NdVO3 (Pm-3m): calculated and measured properties

Volume: calculated: DFT-PBEsol 11.01 Å³/atom; SevenNet-l3i5 (machine-learned potential) 12.13 Å³/atom; MACE-MPA-0 (machine-learned potential) 12.22 Å³/atom | lab: 11.77 Å³/atom (diffraction)
Lattice constant a: calculated: DFT-PBEsol 3.804 Å | lab: 3.89 Å (diffraction)